NiAs-type PtBi [P63/mmc], neutral Bi vacancy, 48-atom cell; DFT (PBEsol); average outward displacement of the defect's nearest neighbors 0.030 Å; largest atomic shift in the host crystal 0.141 Å
MgZn2O3 [No. 12]; DFT-LDA; volume per atom 9.3 Å³ per atom
CoNiAl2, (110) slab, approximately 8 Å thick, with Si on the outermost Al sites; DFT (PBEsol); mean NN distance 2.391 Å; separation of the outermost nuclei along the surface normal 5.896 Å; nearest-neighbour separation between a substitutional atom and the host film 2.369 Å
Sr2H3I [No. 164], Va_H^0 defect (12-fold site), 24-atom supercell, elemental reference states; DFT (PBE); ΔEf 0.90 eV
Pt4GeSi3 [No. 6], As_Si defect (site 2 of 3), on 1 of 12 sublattice sites; DFT (PBE); lattice parameter a 5.728 Å; cell length b 3.680 Å; cell parameter along the c axis 6.051 Å; average distance from the dopant site to its 8 nearest neighbors 2.711 Å; per-atom volume change ΔV/V0 1.121 %
MgZnO2 [R-3m]; HSE06@PBE; theoretical band-gap energy 4.75 eV; vs lab value: MgZnO2 (alloy, P63mc): band gap 4.5 eV (film)
MgHfOs2C4 [No. 99], Va_C^0 defect (site 2 of 4), 32-atom supercell, elemental reference states; PET-OMAD-S (machine-learned potential); ΔEf 0.17 eV
Ge2SiC [No. 160], (11-20)-oriented surface, film thickness 3.5 Å; DFT (PBEsol) (remark: doubtful: it includes the strain energy of another functional's geometry); surface energy σ 0.76 J m-2
MoWO6 [P4mm]; WC; theoretical band-gap energy 0.15 eV
Mg3SSeTe [No. 44], (100)-oriented surface, film thickness 10.7 Å; HSE06 hybrid DFT; theoretical direct band gap 2.952 eV
NaCrN2 [No. 122], Na_Cr^0 defect, 32-atom supercell; DFT (PBE); DOS within ~0.4 eV of EF 0.247 states/eV per atom; maximum local spin moment 0.687 μB
GaAl2PAs2 [Cm]; DFT (PBEsol); theoretical largest spacing between adjacent energy levels near the Fermi level 1.315 eV; theoretical HOMO-LUMO gap 1.315 eV
Bi2Te3 [R-3m]; GLLB-SC; theoretical band-gap energy 0.59 eV; vs lab value: band gap 0.15 eV (rhombohedral tetradymite, spectroscopy)
In4SbAs3 [P-43m]; DFT (PBEsol); enthalpy of mixing ΔH_mix from the F-43m end members InAs and InSb 17.14 meV atom⁻¹
NaLiCO3 [C2/m]; DFT (PBE); crystallographic density Dx 2.173 g/cm3; mean NN distance 1.594 Å; lattice parameter a 8.569 Å; cell length b 5.485 Å; cell parameter along the c axis 6.121 Å; conventional unit cell angle β 107.1 deg
MoWN2 [No. 156], S_N defect (site 2 of 4), on 1 of 16 sublattice sites; DFT (PBE); DOS within ~0.4 eV of EF 0.436 states/eV per atom
Al3P2As [No. 156], (11-20)-oriented surface, film thickness 7.9 Å; HSE06 hybrid DFT; theoretical band-gap energy 2.00 eV
Hf2TiSnO8 [No. 71], Ti_Hf^0 defect, 24-atom supercell; PBEsol+U; theoretical largest spacing between adjacent energy levels near the Fermi level 1.859 eV; theoretical HOMO-LUMO gap 1.859 eV
TaNb3AsP3 [No. 8], (010)-oriented surface, film thickness 8.4 Å; DFT (PBE); workfunction 4.61 eV
hexagonal-diamond Ge, (11-20)-oriented surface, 4.0 Å thick hydrogen-passivated film; r2SCAN meta-GGA; centre-to-centre vertical distance between the film's highest and lowest atoms other than hydrogen 1.925 Å; d_min (non-H atoms only) 2.422 Å
Sr2PbO4-type Cd2SnO4, (010)-oriented surface, film thickness 5.1 Å; DFT (PBE); CBM depth below vacuum 4.73 eV
GeBiSbTe4 [No. 6]; rev-vdW-DF2; formation energy per atom -0.14 eV atom⁻¹
hcp La [P63/mmc]; r2SCAN+D3(BJ); DOS within ~0.2 eV of EF 1.904 states/eV per atom; average Fermi velocity 3.525 10⁵ m/s
MgCdSe2 [No. 156], (11-20)-oriented surface, film thickness 4.3 Å; DFT-LDA (remark: doubtful: it includes the strain energy of another functional's geometry); surface energy σ 0.46 J m-2
rock-salt LiCl [Fm-3m], (110) surface, 3.6 Å film; HSE06 hybrid DFT; ionisation energy 7.91 eV
alpha-Ti [No. 194], O_i^0 defect, 36-atom supercell; DFT (PBEsol); largest atomic shift in the host crystal 0.040 Å
Ni6GaSi [No. 123], Cu_Ni defect (next to 4 Ga and 8 Ni), on 1 of 24 sublattice sites; DFT (PBEsol); lattice parameter a 3.507 Å; cell parameter along the c axis 6.966 Å; average distance from the dopant site to its 12 nearest neighbors 2.512 Å; per-atom volume change ΔV/V0 0.295 %
TiO2(B) [No. 12], (100)-oriented surface, film thickness 17.3 Å; DFT-LDA; ionisation energy 7.81 eV; vs lab value: TiO2 (anatase, I41/amd): ionisation energy 7.3 eV (valence band maximum relative to vacuum)
fluorite-type CoSi2, (111)-oriented surface, film thickness 6.1 Å; DFT (PBEsol); DOS within ~0.2 eV of EF 0.557 states/eV per atom
LuNi2B2C [No. 139], (100)-oriented surface, film thickness 5.1 Å; DFT (PBEsol); DOS within ~0.2 eV of EF 0.521 states/eV per atom
Ni2CuSn [No. 40], (100)-oriented surface, film thickness 8.5 Å; DFT (PBE); DOS within ~0.2 eV of EF 0.656 states/eV per atom
LuNi4P2 [No. 136], (001)-oriented surface, film thickness 8.9 Å; r2SCAN meta-GGA; DOS within ~0.2 eV of EF 0.706 states/eV per atom